Computed values

formula; space group; system; functional; remark; result; expt.
intermetallic TiTaRu2; P4/mmm; -; PBEsol; -; lowest zone-centre optic mode frequency (negative when imaginary) 129.0 1/cm; -
molybdenum ruthenium silicide (MoRuSi); F-43m; -; PBEsol; without LO-TO splitting; highest phonon wavenumber at q = 0 (without LO–TO splitting) 317 1/cm; -
LaGa2; P6/mmm; +1% biaxial strain in the (0001) plane; revPBE+D3(BJ); -; atomic volume 23.4 A^3/atom; unstrained LaGa2 (P6/mmm): volume 23.79 Å³/atom (diffraction)
intermetallic CePtGa3; I-4m2; -; WC; doubtful; "D(E) averaged from about 0.2 eV below to about 0.2 eV above EF 1.401 states/eV per atom; spin polarisation near the Fermi level 59.98 %"; -
Co4GeSi3; R3; under 2.5 GPa pressure; B3LYP; doubtful: the step to a band edge, which was taken from another method's bands, may not hold here; calculated band gap 0.58 eV; -
Ag2HfWS6; R3; -; MACE-MPA-0 (machine-learned potential); -; atomic volume 20.1 A^3/atom; -
wurtzite ZnTe; P63mc; -; HSE03; -; calculated band gap 2.09 eV; ZnTe (P63mc): band gap 2.3 eV (nanostructure, micro-photoluminescence of single nanowires at room temperature)
SnGeSeTe; Pmn21; +1.5% isotropic strain within the (010) plane; vdW-DF-C09; -; electron band mass 0.23 m0; -
calcite-type VBO3; R-3c; -2.4% biaxial strain in the (0001) plane; PBEsol; -; "D(E) averaged from about 0.2 eV below to about 0.2 eV above EF 0.386 states/eV per atom; spin polarisation near the Fermi level 100 %; largest on-site spin moment 1.533 Bohr magnetons; average of the two in-plane principal stresses (tension taken as positive) -10.37 GPa"; -
gadolinium indium gallium oxide (GdInGa2O6); Cm; -; PBE; -; atomic volume 13.0 A^3/atom; -
Zn3SeTe2; Cmc21; +1.5% isotropic strain within the (001) plane; PBE; -; "energy difference ΔE with respect to the unstrained lattice 3.245 meV atom⁻¹; average of the two in-plane principal stresses (tension taken as positive) 1.450 GPa"; -
Rb2N2O3Se2S; Pm; +1.6% biaxial strain in the (001) plane, other dimensions held; HSE06@PBE; -; calculated band gap 2.04 eV; -
tin zirconium titanium oxide (Sn2ZrTiO6); P4/mmm; cell parameters taken from Pb2ZrTiO6; PBEsol; -; "average distance from each atom to its closest neighbor 2.134 Å; average distance from the Sn site to its 12 nearest neighbors 2.856 Å"; -
strontium niobium ruthenium oxide (Sr2NbRuO6); I4/m; -; r2SCAN; -; E_form -2.74 eV/atom; -
gallium aluminum arsenide (Ga2AlAs3); Cm; -; GFN1-xTB (tight binding); without LO-TO splitting; highest phonon wavenumber at q = 0 (without LO–TO splitting) 337 1/cm; -
intermetallic Au3In2Ag; C2/m; under 2 GPa pressure; r2SCAN; -; atomic volume 19.2 A^3/atom; -
NaCa; P4/mmm; -; SevenNet-0 (machine-learned potential); -; atomic volume 40.3 A^3/atom; -
Cd4SnSiO8; I-4; uniaxial strain ∥ [001]: +0.75%; HSE06@PBE; -; calculated band gap 2.48 eV; -
Ge3Sn; P3m1; -; GFN1-xTB (tight binding); -; atomic volume 26.3 A^3/atom; -
WZ aluminum arsenide; -; -; LDA; -; "C13 35.88 GPa; C33 155.0 GPa; C44 34.00 GPa; polycrystalline Poisson's ratio ν (Hill average) 0.265; Vickers hardness (empirical model) 6.276 GPa; longitudinal wave velocity of the polycrystalline aggregate 5.854 km s⁻¹"; "AlAs (F-43m): longitudinal speed of sound 5.7 km/s (approximate, derived from GaAs/AlAs superlattice line frequencies with elastic model, along growth axis, Raman folded acoustic phonons); AlAs (zincblende, F-43m): Poisson's ratio 0.26, hardness 505 kgf/mm²"
strontium gallium tantalate; Fm-3m; -; HSE06@PBE; -; calculated Eg (direct) 5.866 eV; -
BST50; Amm2; -; PBEsol; -; maximum first-shell Sr–neighbour separation r_max 2.910 Å; -
Nb2CN; Pmmn; -; PBEsol; -; atomic volume 10.8 A^3/atom; -
ruthenium cobalt silicide (RuCoSi4); R-3m; under 2.5 GPa pressure; PBEsol; -; atomic volume 13.4 A^3/atom; -
SnSSe; P3m1; -1.6% isotropic strain within the (0001) plane; PBE+D3(BJ); -; "unit cell dimension a 3.686 Å; unit cell dimension c 24.03 Å; calculated density 5.396 g cm⁻³; average distance from each atom to its closest neighbor 2.629 Å; distance from tin to the closest atom in its first coordination shell 2.584 Å; maximum first-shell Sn–neighbour separation r_max 2.690 Å"; -
Al6N5Sb; Cm; -; LAK; -; D(E) averaged from about 0.4 eV below to about 0.4 eV above EF 0.087 states/eV per atom; -
tantalum niobium nitride (TaNbN2); Pmm2; sheared by +4.5% between the [100] and [001] axes; PBE; -; "D(E) averaged from about 0.2 eV below to about 0.2 eV above EF 0.068 states/eV per atom; energy difference ΔE with respect to the unstrained lattice 15.69 meV atom⁻¹; σ_shear 10.14 GPa"; -
SiO2; Fd-3m; +2.4% uniaxial strain along [111], other dimensions held; PBEsol; -; "energy difference ΔE with respect to the unstrained lattice 7.626 meV atom⁻¹; axial stress under uniaxial loading (tensile positive) 5.985 GPa"; -
intermetallic Ag2Ni3Sn2; Cm; -1.5% isotropic strain within the (010) plane; LAK; -; D(E) averaged from about 0.2 eV below to about 0.2 eV above EF 0.556 states/eV per atom; -
ZrTi3O8; P1; -; PBE; -; maximum first-shell O–neighbour separation r_max 2.188 Å; -
Ta5TiC3N3; Imm2; -; PET-OMat-S (machine-learned potential); -; atomic volume 11.8 A^3/atom; -
silver gold telluride (AgAuTe); Cmcm; uniaxial strain ∥ [001]: -4.5%; PBEsol; -; "maximum first-shell Au–neighbour separation r_max 2.924 Å; average transverse strain 0.632 %"; -